At the r2SCAN+D3(BJ) level, Mo3WS8 (No. 44) ((010) biaxial strain, ε = +1%) shows a volume of 18.2 Å³ per atom. At the PBEsol level, InGaPSb (No. 160) shows a volume of 26.9 Å³ per atom. According to PBE, TiMoIr3Co3 (No. 6) has a volume of 13.2 Å³ per atom. At the PET-OMAD-S (machine-learned potential) level, HfZrMo4N6 (No. 149) ((0001) biaxial strain, ε = +1%) shows a volume of 10.6 Å³ per atom. At the MACE-MPA-0 (machine-learned potential) level, Co2HfSi2 (No. 139) ((001) biaxial strain, ε = -1.5%) shows a volume of 13.3 Å³ per atom. According to PBE, Ba2TiTaO6 (No. 123) ((100) biaxial strain, ε = +2%) has a volume of 13.9 Å³ per atom. At the r2SCAN+rVV10 level, SiSbAsO7 (No. 173) shows a volume of 13.6 Å³ per atom. At the r2SCAN level, TiTaGe2Si2 (No. 22) shows a volume of 15.1 Å³ per atom. At the SevenNet-0 (machine-learned potential) level, rubidium-intercalated graphite (RbC8) shows a volume of 13.7 Å³ per atom. According to PET-OMat-S (machine-learned potential), AgInV2O6 (P4/mmm) has a volume of 11.5 Å³ per atom. According to MACE-MPA-0 (machine-learned potential), Sn (tin) (No. 74) (remark: doubtful) has a volume of 28.4 Å³ per atom. Measurements on Sn (I41/amd) find a volume of 27.06 Å³/atom (298 K, diffraction). At the PBEsol level, fcc ruthenium shows a volume of 13.4 Å³ per atom. Measurements on Ru (P63/mmc) find a volume of 13.55 Å³/atom (diffraction). According to RPBE+D3, ZnGeN2 (zinc germanium nitride) (No. 187) has a volume of 13.0 Å³ per atom. In experiments on ZnGeN2 (Pna21), the volume is 11.40 Å³/atom (diffraction). At the r2SCAN level, tetragonal WSi2 (I4/mmm) shows a volume of 13.4 Å³ per atom. When it is measured, the volume is 13.48 Å³/atom (diffraction). At the SevenNet-0 (machine-learned potential) level, tetragonal yttrium oxychloride (No. 129) shows a volume of 17.4 Å³ per atom. In the lab, YOCl (P4/nmm) shows a volume of 16.75 Å³/atom (diffraction). According to RPBE, BVC2 (No. 186) has a volume of 9.2 Å³ per atom. According to PBEsol, MgZn3S4 (No. 121) has a volume of 20.0 Å³ per atom. According to PBE, NbGe2 (Pnma) has a volume of 17.3 Å³ per atom. At the PBE+U level, Cs2MnSe2O6 (No. 166) shows a volume of 19.0 Å³ per atom. According to PBE+U, TbMn4Co3O12 (No. 204) has a volume of 10.3 Å³ per atom. According to PBEsol, Hf6CN3 (No. 6) ((100) biaxial strain, ε = -1.5%) has a volume of 13.4 Å³ per atom. At the PBE+D3(BJ) level, Cs2CdPbBr6 (Fm-3m) (-2% biaxial strain in the (001) plane) shows a volume of 36.7 Å³ per atom. At the r2SCAN level, L12 Pd3Fe shows a volume of 14.4 Å³ per atom. At the PET-OMat-S (machine-learned potential) level, ZrAs (F-43m) shows a volume of 27.9 Å³ per atom. Experiment gives ZrAs (P63/mmc) a volume of 20.16 Å³/atom (diffraction).